First-principles data

Mo3S5Se, two-dimensional structure | DFT-PBE (remark: doubtful) | VBM depth below vacuum: 5.57 eV
Ag2FBr (P4/nmm) | PBE+D3 (remark: doubtful: the cell is unstable against strain in DFT) | elastic tensor component C44: 3.97 GPa | polycrystalline Poisson's ratio ν (Hill average): 0.410 | longitudinal sound speed in the polycrystalline material: 2.932 km s⁻¹ | transverse sound velocity vt of the polycrystalline aggregate: 1.146 km s⁻¹ | elastic-constant Debye temperature TD: 142.1 K
epsilon-iron monosilicide, +0.8% biaxial strain in the (001) plane | WC (remark: doubtful: the gap is so narrow that the bands may be crossed or inverted) | computed minimum direct band gap: 0.155 eV [observed: unstrained FeSi (cubic FeSi (B20), P213): smallest direct gap = 0.07 eV (single crystal, 7 K, spectroscopic ellipsometry)]
NiSnO2Cl2, sheet, +0.75% uniaxial strain along a shortest lattice vector | revPBE | total magnetic moment per atom: 0.33 μ_B/atom
La3Fe2AlO9 (#65) | DFT (r2SCAN) | DOS within ~0.4 eV of EF: 0.241 states/eV per atom | spin polarisation near the Fermi level: -34.64 % | maximum local spin moment: 3.496 μ_B
LiNiAs2O7 (#4) | DFT (r2SCAN) | maximum local spin moment: 1.020 μ_B
Ni2PAs (#38), Amm2 order with 50% unlike pairs | MACE-MPA-0 (machine-learned potential) | total energy with respect to the Amm2 configuration with 39% unlike-atom pairs: -4.915 meV atom⁻¹
Ge2ZrSnO6 (#123) | AM05 (remark: doubtful) | directionally averaged hole effective mass (harmonic mean): 1.549 m0
aluminum orthotantalate (#36) | DFT (r2SCAN) | computed minimum direct band gap: 3.644 eV
PbSnSb2 (R3m) | DFT-PBE (remark: without LO-TO splitting) | highest Γ-point phonon frequency: 115 cm-1
BaSnZr2O6 (#25) | DFT (r2SCAN) | isotropic shear modulus μ (Hill approximation): 64.14 GPa | modulus of elasticity (Hill average): 165.7 GPa | polycrystalline Poisson's ratio ν (Hill average): 0.292 | longitudinal sound speed in the polycrystalline material: 6.022 km s⁻¹ | transverse sound velocity vt of the polycrystalline aggregate: 3.267 km s⁻¹
YAlN2 (P-3m1) | DFT-PBEsol (remark: without LO-TO splitting) | highest Γ-point phonon frequency: 671 cm-1
Zn4ZrSb2As2 (#123) | MACE-MPA-0 (machine-learned potential) | formation energy per atom: -0.11 eV/atom
Pd3As (#82) | rSCAN | computed band gap Eg: 0.00 eV
RuRhCo2 (#156) | PET-OMat-S (machine-learned potential) | formation energy per atom: 0.09 eV/atom
Hf3TiSe8, sheet, +1% uniaxial strain in its plane, at right angles to a shortest lattice vector | DFT-PBEsol | electron affinity (EA): 5.31 eV
magnesite (MgCO3) (R-3c), +3% biaxial strain in the (11-20) plane | MACE-MPA-0 (machine-learned potential) | energy difference ΔE with respect to the unstrained lattice: 10.35 meV atom⁻¹ | average in-plane stress (σxx + σyy)/2 (tensile > 0): 5.333 GPa
Cs2MoNaF6 (#225) | DFT-PBEsol | total magnetic moment per atom: 0.30 μ_B/atom
Li2Be2CTe (#99), at 5 GPa | DFT-PBE | a-axis lattice constant: 3.334 Å | lattice parameter c: 6.526 Å | volumetric mass density: 3.927 g/cc | average nearest-neighbor distance: 2.097 Å | shortest C nearest-neighbour distance: 1.784 Å | d_max from C to its first coordination shell: 1.784 Å
Sr2TiRuO6 (I4/m), -0.5% biaxial strain in the (100) plane | DFT-PBE | computed band gap Eg: 0.00 eV
BaAl2HfO6 (#123), at 2.5 GPa | optB86b-vdW | conduction-band effective mass: 0.55 m0
Cu2GaAlO4 (P-3m1) | SevenNet-0 (machine-learned potential) | atomic volume: 10.8 Å³ per atom
RuIr2NbO8 (#35) | vdW-DF-cx (remark: doubtful: it includes the strain energy of another functional's geometry) | formation energy per atom: -1.51 eV/atom
Cu2SnMoSe6 (#146), on the lattice of Cu2SnMoS6 | DFT (r2SCAN) | DOS within ~0.2 eV of EF: 0.368 states/eV per atom